- Ca₂GaInP₂ [P4mm], at 3 GPa: GGA-PBEsol electronic DOS in a window of about ±0.2 eV centered on the Fermi energy 0.267 states/eV per atom
- Sr2YScNi4Zn2 [C222]: r2SCAN meta-GGA formation enthalpy -0.2 eV/atom
- Ca2Co2BSi [Immm], -3% biaxial strain in the (100) plane: HISS mean atomic volume 17 Å^3/atom
- MoIr [P4/mmm]: r2SCAN meta-GGA (remark: without LO-TO splitting) highest Γ-point phonon frequency 164 cm-1
- Al₂Si₂Ti [P3̄m1]: GGA-PBEsol (remark: doubtful) ρ × λ parallel to the c axis 91.52 10⁻¹⁶ Ω m²
- LaSe₄Y [C2/m]: HSE06 hybrid DFT formation enthalpy -1.8 eV/atom
- BrLaO₂Pb [I4mm]: HSE12s computed bandgap energy 4.0 eV
- CdMgS₃Zn [P3m1]: MACE-MPA-0 (machine-learned potential) bulk modulus 57 GPa
- Br₄GeK₂ [C2/m], in the unit cell of K₂SnBr₄: rev-vdW-DF2 (remark: doubtful: it relaxed to a cell whose proportions differ from the given one's by over 8%; without LO-TO splitting) highest Γ-point phonon frequency 139 cm-1
- Sc3In2AlN6 [P-3m1]: r2SCAN+rVV10 hole effective mass mh* harmonically averaged over directions 0.650 m_e
- CuLaO₃ [R3̄c]: r2SCAN+SOC mean atomic volume 11 Å^3/atom [measured: volume = 11.54 Å³/atom (diffraction)]
- Cu₁₀InSn [C2/m], -2.4% (010) biaxial strain, out-of-plane dimension fixed: HSE12s computed bandgap energy 0.0 eV
- AcAs₄Cs₂LaLi₄ [C2/m]: GGA-PBEsol (remark: doubtful) me* 0.43 m_e
- Be₃Fe [P4/mmm], uniaxial strain ε = -1.6% along [110]: rev-vdW-DF2 (remark: not the ground state) mean atomic volume 8 Å^3/atom
- CuMgTiZn [F4̄3m]: SevenNet-l3i5 (machine-learned potential) modulus of rigidity (Hill average) 38.53 GPa, Young's modulus (Voigt–Reuss–Hill average) 101.1 GPa, elastic stiffness coefficient c11 122.4 GPa, elastic stiffness coefficient c12 72.94 GPa, elastic stiffness coefficient c44 51.86 GPa, VRH Poisson's ratio 0.312
- 1T-hafnium disulphide, uniaxial strain ε = +1% along [11̄00]: QSGW computed bandgap energy 2.3 eV [measured: HfS2 (P-3m1): band gap = 2.06 eV (an indirect gap, at 20 K, by optical transmittance and thermoreflectance, on a single crystal)]